Computed values

(110) monoclinic AlGaSe3 surface (Cc) by r2SCAN+rVV10 (remark: may be polar) → surface energy per unit area 0.56 J/m^2
hexagonal Cl8In2Mg3 (P63/mmc) by HSE06 → calculated energy gap 3.70 eV
ScH2Br (Pca21) by r²SCAN → net spin moment 0.00 Bohr magnetons per atom
tetragonal Ga3Ir3PtZn (P4mm) by r²SCAN → bulk modulus K 232 GPa
CaTi2O5 (Pnma) by HSE06 → calculated Eg (direct) 4.58 eV, ρ_calc 3.75 g/cm^3, decomposition energy (negative if stable) 36 meV per atom
LiSn2Te3 (P4/mmm), (110) surface by r2SCAN+rVV10 → surface energy per unit area 0.33 J/m^2
orthorhombic CoO4Sc2 (Pnma) by r2SCAN+U → bulk modulus K 91 GPa
triclinic Ag8B7GdHg15Se32Zn (P1) by r2SCAN+rVV10 (remark: the magnetic order is undecided) → net spin moment 0.11 Bohr magnetons per atom
(001) tetragonal Ga4HfV2 surface (I4/mmm) by r²SCAN → work function φ 3.83 eV
C15 Co2Hf by r²SCAN → heat of formation -0.28 eV/atom [experimental value: formation enthalpy -118 kJ/mol (by direct synthesis calorimetry)]
monoclinic Al3Gd4O16Ta2Tl (P21/c) by r²SCAN → area-weighted mean surface energy from the Wulff construction 0.45 J/m^2, area fraction of the dominant facet family in the Wulff shape 79 %, particle flatness (Wulff model) 6.88, elongation of the Wulff shape 1.02, sphericity of the Wulff shape 0.52, E_f of a 5 nm nanoparticle -3.248 eV/atom
HfTiPb2 (I4/mmm) by r²SCAN (remark: the magnetic order is undecided) → site magnetic moment (max.) 0.51 μ_B, saturation magnetisation μ_0M_s 0.03 T, magnitude of the spin polarisation of the Fermi-level density of states 22 %, energy of the lowest non-ferromagnetic order relative to the ferromagnetic state 1 meV per magnetic atom
Si2ON2 (Pbcn), (110) surface by r²SCAN → surface energy per unit area 2.01 J/m^2
(0001) rhombohedral Co2Fe3Mn3Zr4 surface (R-3m) by r²SCAN → surface energy per unit area 2.31 J/m^2
ZnTa2O6 (Pbcn) by r²SCAN → bulk modulus K 179 GPa
(101) tetragonal CoGa5Tm surface (P4/mmm), spin-unpolarized by r²SCAN → work function φ 3.69 eV
MgTi2O2(AsO4)2 (P21/c) by HSE06 → calculated Eg (direct) 5.15 eV
(20-1) monoclinic Al4CRbScSe5Te surface (Cm) by r2SCAN+rVV10 → surface energy per unit area 0.74 J/m^2
cubic Ca3P2 (Ia-3), Na_Ca by r2SCAN, against HSE06's band edges → acceptor energy level EA measured from the top of the valence band 0.77 eV, photon energy at the acceptor emission maximum 1.49 eV, classical carrier capture barrier ΔEb 1.72 eV
(121) orthorhombic CdI4Pb surface (Pnma) by r2SCAN+rVV10 → surface energy per unit area 0.20 J/m^2
ScCoSi (P4/nmm), (001) surface by RPBE (remark: on (001), next to Sc and Si) → dissociation barrier of adsorbed N2 (RPBE) 0.62 eV, N2 dissociation TS energy (RPBE) 0.31 eV
Gd3SbO7 (Cmcm) by HSE06 → calculated energy gap 4.63 eV
monoclinic Be2CdTe4Zn (Pc) by r2SCAN+rVV10 → volume per atom 26.5 Å³/atom
thortveitite-type Ge2In2O7 (C2/m) by r²SCAN → heat of formation -1.82 eV/atom